{"compound": "Cd3MgSeTe3", "space_group": "R3m", "method": "PET-OMAD-S (machine-learned potential)", "remark": "without LO-TO splitting", "highest Γ-point phonon frequency [1/cm]": 289}
{"compound": "Cd3ZnSTe3", "space_group": "P3m1", "method": "PET-OMat-S+D3(BJ) (machine-learned potential)", "G_VRH [GPa]": 13.88, "Hill Young's modulus EH [GPa]": 37.75, "stiffness matrix element C11 [GPa]": 64.56, "stiffness matrix element C12 [GPa]": 37.74, "stiffness matrix element C13 [GPa]": 29.30, "stiffness matrix element C33 [GPa]": 81.92}
{"compound": "Ba2BiInS5", "space_group": "Cmc21, orthorhombic", "method": "rev-vdW-DF2", "remark": "doubtful: it includes the strain energy of another functional's geometry", "E_form [eV/atom]": -1.42}
{"compound": "Zr3W2", "space_group": "I4/mmm", "method": "DFT (PBEsol)", "remark": "without LO-TO splitting", "highest Γ-point phonon frequency [1/cm]": 211}
{"compound": "CuRh2V", "space_group": "Ama2, orthorhombic", "system": "lattice fixed to that of VRh2Pt", "method": "hybrid DFT (HSE06)", "calculated energy band gap [eV]": 0.00}
{"compound": "LaYPt2", "space_group": "Amm2", "system": "+1.6% biaxial strain in the (001) plane", "method": "DFT (r2SCAN)", "atomic volume [Å3/atom]": 24.1}
{"compound": "S2Se2Sn5Te", "space_group": "R3m, rhombohedral", "system": "+2.4% isotropic strain within the (10-10) plane", "method": "PET-OMat-S (machine-learned potential)", "E_strain [meV atom⁻¹]": 4.480, "direction-averaged in-plane stress σip (positive for tension) [GPa]": 1.021}
{"compound": "Ba2LuO6P", "space_group": "Fm-3m, cubic", "method": "r2SCAN+rVV10+SOC", "atomic volume [Å3/atom]": 12.5}
{"compound": "InNb6Sn", "space_group": "Pm-3, cubic", "system": "-1% [001] uniaxial strain", "method": "r2SCAN+rVV10", "DOS near EF (about ±0.2 eV) [states/eV per atom]": 1.397, "E_strain [meV atom⁻¹]": 0.503, "uniaxial stress σ (positive in tension) [GPa]": -1.304}
{"compound": "CdCu2GeSeTe3", "space_group": "Cm, monoclinic", "system": "+1.5% isotropic strain within the (001) plane", "method": "DFT (PBEsol)", "remark": "without LO-TO splitting", "highest Γ-point phonon frequency [1/cm]": 230}
{"compound": "BaNi2Ge2O7", "space_group": "I4/mmm", "method": "DFT (r2SCAN)", "remark": "not the ground state", "E_form [eV/atom]": -1.75}
{"compound": "Al3Cr", "space_group": "I4/mmm, tetragonal", "method": "HISS", "remark": "not the ground state; doubtful", "min. optical phonon freq. at Γ (imag. as negative) [1/cm]": 219.4}
{"compound": "Pb3SnSe3Te", "space_group": "R3m", "system": "-3% biaxial strain in the (0001) plane", "method": "GFN1-xTB (tight binding)", "min. optical phonon freq. at Γ (imag. as negative) [1/cm]": 22.26}
{"compound": "Br3ClRb4", "space_group": "Pm-3m, cubic", "method": "hybrid DFT (HSE06)", "calculated energy band gap [eV]": 5.55}
{"compound": "NbMo3Al4", "space_group": "Pm", "method": "DFT (r2SCAN)", "min. optical phonon freq. at Γ (imag. as negative) [1/cm]": 113.5}
{"compound": "BaGa2MgZn", "space_group": "I-4m2, tetragonal", "system": "-1% [110] uniaxial strain", "method": "DFT (PBEsol)", "min. optical phonon freq. at Γ (imag. as negative) [1/cm]": 84.79}
{"compound": "TiO", "space_group": "P-6m2", "method": "DFT (r2SCAN)", "E_form [eV/atom]": -2.73, "experiment": "TiO (phase not stated): formation enthalpy -518.4 kJ/mol (298 K)"}
{"compound": "C5SiV4W2", "space_group": "P3m1, trigonal", "method": "PET-OMat-S (machine-learned potential)", "min. optical phonon freq. at Γ (imag. as negative) [1/cm]": 60.59}
{"compound": "Ca2NiPdZn", "space_group": "Imm2, orthorhombic", "system": "-1.5% isotropic strain within the (001) plane", "method": "DFT (r2SCAN)", "min. optical phonon freq. at Γ (imag. as negative) [1/cm]": 106.1}
{"compound": "BeCd4Te5", "space_group": "I-4, tetragonal", "method": "M08-HX", "calculated energy band gap [eV]": 4.20}
{"compound": "Ga2MoTi3", "space_group": "P4/mmm, tetragonal", "method": "DFT (r2SCAN)", "a-axis lattice constant [Å]": 3.221, "length of lattice vector c [Å]": 9.098, "ρ_calc [g/cc]": 6.667, "average nearest-neighbor distance [Å]": 2.723}
{"compound": "MoV4", "space_group": "P-1, triclinic", "method": "DFT (PBEsol)", "DOS near EF (about ±0.4 eV) [states/eV per atom]": 1.315}
{"compound": "Au2PtRh5Zn4", "space_group": "I4/mmm, tetragonal", "method": "DFT (PBEsol)", "calculated energy band gap [eV]": 0.00}
{"compound": "Al3Ga2S8", "space_group": "C2/m, monoclinic", "method": "DFT (r2SCAN)", "remark": "without LO-TO splitting", "highest Γ-point phonon frequency [1/cm]": 415}
{"compound": "Br2CdClRb", "space_group": "P21/m, monoclinic", "system": "-1.5% isotropic strain within the (001) plane", "method": "DFT (r2SCAN)", "calculated lowest direct bandgap [eV]": 3.733}
{"compound": "Br2ClCs3", "space_group": "Immm, orthorhombic", "method": "hybrid DFT (HSE06)", "atomic volume [Å3/atom]": 47.6}
{"compound": "Au2Cl6Zr", "space_group": "P-3m1, trigonal", "method": "SevenNet-l3i5 (machine-learned potential)", "remark": "doubtful: it relaxed to a cell whose proportions differ from the given one's by over 8%", "stiffness matrix element C11 [GPa]": -60.62, "stiffness matrix element C12 [GPa]": 112.5, "stiffness matrix element C13 [GPa]": 0.75, "stiffness matrix element C33 [GPa]": 2.68, "stiffness matrix element C44 [GPa]": 0.19, "maximum zone-centre vibrational frequency of the computational cell [1/cm]": 325.5}
{"compound": "Co2DyTi2", "space_group": "I4/mmm, tetragonal", "system": "-0.75% [100] uniaxial strain", "method": "DFT (PBEsol)", "atomic volume [Å3/atom]": 16.2}
{"compound": "GePb3", "space_group": "I-42d, tetragonal", "method": "hybrid DFT (HSE06)", "E_form [eV/atom]": 0.26}
{"compound": "β-V2O5", "space_group": "P21/m", "system": "-1.2% biaxial strain in the (001) plane", "method": "DFT (LDA)", "atomic volume [Å3/atom]": 10.7, "experiment": "unstrained V2O5 (Pmmn): volume 12.91 Å³/atom (diffraction)"}
{"compound": "gupeiite (Fe3Si)", "system": "uniaxial ε_[001] = -2.4%, ε⊥ = 0", "method": "DFT (LDA)", "calculated energy band gap [eV]": 0.00, "experiment": "unstrained Fe3Si (Fm-3m): band gap 0 eV (metallic, no gap)"}
{"compound": "BrCs2IO8", "space_group": "I-4m2, tetragonal", "method": "DFT (PBEsol)", "atomic volume [Å3/atom]": 21.1}